First-principles data

Q: What does HSE06@PBE give for GaAlAs2 (Pmn21)?
A: The calculated bandgap energy is 1.96 eV.

Q: What does MACE-MPA-0 (machine-learned potential) give for LuGaAl6O12 (R3)?
A: The shear modulus (VRH average) is 111.3 GPa, the Young's modulus (Voigt–Reuss–Hill average) is 283.6 GPa, the frequency of the highest optical mode at Γ in the computed cell is 770.4 cm-1 and the energy relative to the composition-weighted average of GaAl3O6 and LuAl3O6 in their R-3 forms is -2.240 meV atom⁻¹.

Experiment gives TiO2 (P42/mnm) an ionisation energy of 7.36 eV (single crystal, (001) face, photoelectron spectroscopy).
Q: What does DFT (PBEsol) give for the (001) surface of TiO2 (Pnma) (9.0 Å film)?
A: The ionization potential (IP) is 6.65 eV.

Task: estimate the r2SCAN meta-GGA result for As substituting for Sb in CoCuInSb (Pmn21) (12.5% As).
Answer: DOS within ~0.4 eV of E_F 0.538 states/eV per atom

Task: estimate the SevenNet-0 (machine-learned potential) result for MnNiAs (No. 216).
Answer: ΔH_f -0.22 eV per atom

Q: What does rev-vdW-DF2 give for Pt6Se5STe6 (No. 157) (remark: doubtful)?
A: The DOS within ~0.4 eV of E_F is 0.355 states/eV per atom.

Q: What does HSE06@PBE give for a neutral S vacancy (site 1 of 5) in Cd2Zn3S5 (Cm) (30-atom cell)?
A: The calculated max. energy gap near E_F is 2.525 eV and the calculated energy gap between occupied and unoccupied states is 2.525 eV.

Task: estimate the SCAN result for the (11-20) surface of GaAl2Sb3 (P3m1) (4.3 Å film).
Answer: conduction band minimum below the vacuum level 3.73 eV

Q: What does HSEsol give for NaCuO2 (C2/m)?
A: The calculated bandgap energy is 2.38 eV.

Task: estimate the DFT (PBE) result for a Cl_S center (site 2 of 2) in Sn2S3Te (No. 46) (x_Cl = 8.33%).
Answer: unit-cell parameter a 7.905 Å, lattice parameter b 10.80 Å, unit-cell edge length c 7.618 Å, ⟨d_NN⟩ (dopant site, 3-fold coordination) 2.850 Å and relative change in volume per atom 1.309 %

Q: What does rev-vdW-DF2 give for SnGeS2 (Pmn21)?
A: The unit-cell parameter a is 3.852 Å, the lattice parameter b is 10.93 Å and the unit-cell edge length c is 4.321 Å.

Q: What does DFT (PBE) give for an O_i× center in nickel (Ni) (supercell of 27 atoms) (remark: doubtful)?
A: The M_tot per cell is 17.7 μB.

Q: What does BLYP give for AlInGaB3N3P3 (No. 143)?
A: The m_h* (harmonic average over directions) is 0.432 m₀.

Task: estimate the WC result for InAlS2O (C2) (remark: doubtful: it includes the strain energy of another functional's geometry).
Answer: ΔH_f -1.32 eV per atom

Q: What does DFT (PBEsol) give for Al2SnO5 (No. 63)?
A: The shear modulus (VRH average) is 81.23 GPa, the Young's modulus (Voigt–Reuss–Hill average) is 211.2 GPa, the frequency of the highest optical mode at Γ in the computed cell is 850.4 cm-1, the VRH Poisson's ratio is 0.300, the longitudinal wave speed c_L in a polycrystal is 7.733 km/s and the polycrystalline transverse sound velocity is 4.132 km/s.

Task: estimate the DFT (PBE) result for a slab model of the (001) surface of RuCoSi2 (thickness ≈ 9 Å).
Answer: work function φ 4.46 eV